Computed values

With r²SCAN, we obtain for monoclinic ArCl3CsZn [P2_1] a formation enthalpy of -1.50 eV atom⁻¹.

In experiments on KSb (P21/c), the formation enthalpy is -82.42 kJ/mol, or -0.4271 eV/atom (298.15 K, National Bureau of Standards selected value). Calculations on monoclinic KSb [P2_1/c] with r2SCAN+rVV10 yield a formation enthalpy of -0.57 eV atom⁻¹.

With r2SCAN+rVV10, we obtain for monoclinic FO3TaZn [P2_1] a formation enthalpy of -2.76 eV atom⁻¹.

With GGA-PBE, we obtain for orthorhombic Ir2OsRe [Cmcm] (non-spin-polarized) a formation enthalpy of -0.16 eV atom⁻¹.

With r2SCAN+rVV10, we obtain for orthorhombic CrO3Pb [Imma] a formation enthalpy of -1.82 eV atom⁻¹.

With r2SCAN+U, we obtain for monoclinic NaO6RuW [P2_1] a formation enthalpy of -1.78 eV atom⁻¹.

Calculations on tetragonal Br2ORb4 [I4/mmm] with r²SCAN yield a formation enthalpy of -1.60 eV atom⁻¹.

With r2SCAN+U, we obtain for CrVF4 [P21/c] a formation enthalpy of -2.84 eV atom⁻¹.